First-principles data

compound; symmetry; system; method; remark; result; measured
Ba1 O6 Sn1 Ti2; No. 38; -; DFT (PBE); -; hole eff. mass (directional harmonic avg.) 1.014 m0; -
Hf1 Se1 Te1; -; 2D form, in-plane εxx = εyy = +1.5%; DFT (PBE); doubtful: the result may owe much to the strain of another method's geometry; calculated band-gap energy 0.00 eV; -
Hf1 Ni1 Ru1 Si2; No. 119; -; DFT (PBEsol); -; average DOS within approximately ±0.2 eV of the Fermi level 0.479 states/eV per atom; -
C1 Cr2 Mo2 N3; No. 156; +1.5% (10-10) biaxial strain, out-of-plane dimension fixed; PET-OMat-S (machine-learned potential); -; "elastic strain energy 10.25 meV atom⁻¹; mean in-plane normal stress in the tension-positive convention 11.19 GPa"; -
Bi2 Nb1 S3; No. 164; under 1 GPa pressure; DFT-LDA; doubtful; DOS at the Fermi level 0.624 states/eV per atom; -
chromium diantimonide (CrSb2); No. 34; -; WC; -; "average DOS within approximately ±0.4 eV of the Fermi level 0.323 states/eV per atom; largest local spin magnetic moment μ_spin 2.708 μB"; CrSb2 (Pnnm): ordered moment = 1.94 μB (for Cr, by neutron diffraction)
TaNbN2; Imm2; -; DFT (PBEsol); -; average DOS within approximately ±0.2 eV of the Fermi level 0.080 states/eV per atom; -
Ni1 Pd1 Pt2 Si4; No. 6; +2% (100) biaxial strain, out-of-plane dimension fixed; MACE-MPA-0 (machine-learned potential); -; "elastic strain energy 11.63 meV atom⁻¹; mean in-plane normal stress in the tension-positive convention 6.099 GPa"; -
Hf1 O4 Zr1; No. 115; -; GW (G0W0 from PBE); -; calculated smallest valence-to-conduction band gap at the same k-point 5.919 eV; -
Bi4 I1 O4 Sb1; No. 12; -; MACE-MPA-0 (machine-learned potential); -; lowest q = 0 optical phonon frequency ν_opt (minus sign if imaginary) 26.99 1/cm; -
AlBN2; Cm; +1% biaxial strain in the (001) plane, other dimensions held; DFT (PBE); without LO-TO splitting; highest-frequency Γ mode without LO–TO splitting 1105 1/cm; -
Ge9 Si1; No. 160; (10-10) in-plane biaxial strain of +1.5%; DFT (PBE); -; "a 4.043 Å; c 50.27 Å; crystal density 4.722 g/cm3; average nearest-neighbor distance 2.479 Å; shortest Ge–neighbor distance in the first coordination shell 2.451 Å; longest Ge–neighbour distance in the first coordination sphere 2.526 Å"; -
Cu2InAlO4; P-3m1; -; AM05; -; volume per atom 11.8 Å3/atom; -
NiAs-type titanium monotelluride; -; -; DFT (PBE); -; volume per atom 21.5 Å3/atom; volume = 20.34 Å³/atom (diffraction)
Cd5 Mg1 S5 Se1; No. 157; -; DFT (PBEsol); -; Debye temperature (elastic) 220.0 K; -
Bi5Sb3; R3m; -; MACE-MPA-0 (machine-learned potential); without LO-TO splitting; highest-frequency Γ mode without LO–TO splitting 130 1/cm; -
I6 Pb1 Sn1; -; 2D form, in-plane εxx = εyy = +1.2%; DFT (PBEsol); -; calculated smallest valence-to-conduction band gap at the same k-point 1.055 eV; -
rock-salt KBr; Fm-3m; at 1 GPa; DFT (PBE); -; hole eff. mass (directional harmonic avg.) 1.263 m0; -
CdI2-type tin diselenide; -; (0001) in-plane biaxial strain of +1.2%; PBE0; -; calculated band-gap energy 1.46 eV; unstrained SnSe2 (P-3m1): band gap = 1.0 eV
Ga2 Hf1 Mo2 Sc1; No. 38; -1.5% axial strain in the [010] direction; DFT (PBEsol); -; "elastic strain energy 2.194 meV atom⁻¹; uniaxial tensile stress (negative in compression) -2.631 GPa"; -
NaAgSc2Te4; P4/mmm; -; PET-OMAD-S (machine-learned potential); -; "Hill-averaged shear modulus GH 25.29 GPa; E_VRH 65.81 GPa; stiffness matrix element C11 111.7 GPa; stiffness matrix element C12 16.82 GPa; stiffness matrix element C13 26.55 GPa; stiffness matrix element C33 138.0 GPa"; -
Li1 Ni1; No. 221; at the lattice parameters of LiAu; DFT (PBE); -; "average nearest-neighbor distance 2.708 Å; average Ni-site bond length (8 nearest neighbors) 2.708 Å"; -
Li2 Nb1 O6 Ta1; No. 5; (100) in-plane biaxial strain of +2%; DFT-LDA; doubtful; hole eff. mass (directional harmonic avg.) 1.516 m0; -
Hf1 Si4 Ti1 Zr2; No. 6; -; MACE-MPA-0 (machine-learned potential); -; lowest q = 0 optical phonon frequency ν_opt (minus sign if imaginary) 111.7 1/cm; -
hexagonal close-packed lithium metal; -; +3.6% (11-20) biaxial strain, out-of-plane dimension fixed; optB88-vdW; without LO-TO splitting; highest-frequency Γ mode without LO–TO splitting 282 1/cm; -
As2 Fe2 H2 O10 Pb1; No. 12; -; DFT (PBE); -; "average DOS within approximately ±0.4 eV of the Fermi level 0.265 states/eV per atom; spin polarization around the Fermi energy -18.49 %; largest local spin magnetic moment μ_spin 3.859 μB"; -
C2 N2 Nb3 Ta1; No. 12; -; SevenNet-0 (machine-learned potential); without LO-TO splitting; highest-frequency Γ mode without LO–TO splitting 598 1/cm; -
Ge3 Pt1 S1 Se3; No. 160; -; SevenNet-0 (machine-learned potential); doubtful: it relaxed to a cell whose proportions differ from the given one's by over 8%; volume per atom 21.8 Å3/atom; -
Pb5 S3 Te2; No. 139; (110) in-plane biaxial strain of +1.5%; DFT-LDA; -; "elastic strain energy 5.651 meV atom⁻¹; mean in-plane normal stress in the tension-positive convention 2.096 GPa"; -
Li4AsH; I41/a; -; PBE+D3; -; Debye temperature (elastic) 349.6 K; -
NaO3Cl; P21/m; -; PBEsol+D3(BJ); -; electron band mass 2.49 m0; -
F1 Li2; No. 164; -; WC; -; average DOS within approximately ±0.2 eV of the Fermi level 0.137 states/eV per atom; -